{"compound": "Zr3AgZn2", "space_group": "P4mm", "method": "MACE-MPA-0 (machine-learned potential)", "elastic constant C44 [GPa]": 57.19, "polycrystalline Poisson's ratio ν (Hill average)": 0.333, "longitudinal wave velocity of the polycrystalline aggregate [km/s]": 4.287, "transverse sound velocity v_t of the polycrystalline aggregate [km/s]": 2.145, "θ_D^el [K]": 267.1}
{"compound": "D022 vanadium trialuminide", "method": "HSE03", "electronic DOS in a window of about ±0.4 eV centered on the Fermi energy [states/eV per atom]": 0.195}
{"compound": "KTlCu2Br3Cl", "space_group": "P1", "method": "r²SCAN", "crystal density [g/cm^3]": 4.493, "mean distance to the closest neighbouring atom [Å]": 2.450, "lattice parameter a [Å]": 6.756, "cell parameter along the b axis [Å]": 6.756, "unit-cell parameter c [Å]": 6.759, "avg. NN distance (Cl) [Å]": 2.127}
{"compound": "Ru2PtNi", "space_group": "Cmmm", "system": "under biaxial strain of +1.6% in the (100) plane", "method": "HSE03", "V/N [Å^3/atom]": 13.4}
{"compound": "calcium thioaluminate (CaAl2S4)", "space_group": "I422", "method": "PBEsol", "V/N [Å^3/atom]": 21.1}
{"compound": "Sr3Al2As3P", "space_group": "C2", "system": "-1.2% uniaxial strain along [100]", "method": "r²SCAN", "remark": "without LO-TO splitting", "highest optical phonon frequency at Γ [1/cm]": 389}
{"compound": "V4Pt", "space_group": "R-3m", "method": "PBEsol", "calculated band gap E_g [eV]": 0.00}
{"compound": "TaGeSi", "space_group": "C2/m", "method": "PBEsol", "e-ph coupling constant": 0.271, "electronic mean free path ℓ at room temperature [nm]": 13.66}
{"compound": "VWRhPt", "space_group": "Pmmm", "method": "MACE-MPA-0 (machine-learned potential)", "lowest zone-center optical phonon frequency (negative if imaginary) [1/cm]": 98.52}
{"compound": "Fe5Ga", "space_group": "C2/m", "method": "HSE06", "net magnetic moment μ [μB per atom]": 2.34}
{"compound": "Mg2Zn3S4Te", "space_group": "R3m", "method": "MACE-MPA-0 (machine-learned potential)", "V/N [Å^3/atom]": 23.3}
{"compound": "CaCdO2", "space_group": "R-3m", "method": "r²SCAN", "hole eff. mass (directional harmonic avg.) [mₑ]": 0.822}
{"compound": "RbCs2K2F5", "space_group": "C2/m", "method": "PET-MAD-S 1.6 (machine-learned potential)", "Hill shear modulus [GPa]": 13.28, "Young's modulus (Voigt–Reuss–Hill average) [GPa]": 34.45, "maximum zone-centre vibrational frequency of the computational cell [1/cm]": 251.2, "RbK4F5–RbCs4F5 mixing energy (C2/m endmembers as reference) [meV atom⁻¹]": 16.20, "polycrystalline Poisson's ratio ν (Hill average)": 0.297, "longitudinal wave velocity of the polycrystalline aggregate [km/s]": 3.462}
{"compound": "Ca3MgO4", "space_group": "Cmmm", "system": "+1.6% uniaxial deformation along [001]", "method": "PBEsol", "ΔE vs. the undeformed cell [meV atom⁻¹]": 1.878, "applied uniaxial stress (σ > 0 for tension) [GPa]": 2.972}
{"compound": "MgZnIn", "space_group": "P-62m", "system": "in the MgZnAl lattice", "method": "HSE06", "calculated band gap E_g [eV]": 0.00}
{"compound": "delafossite AgInO2", "space_group": "R-3m", "system": "-3% uniaxial strain along [11-20]", "method": "PET-OMat-S+D3(BJ) (machine-learned potential)", "V/N [Å^3/atom]": 14.8, "experiment": "unstrained AgInO2 (R-3m): volume 14.63 Å³/atom (diffraction)"}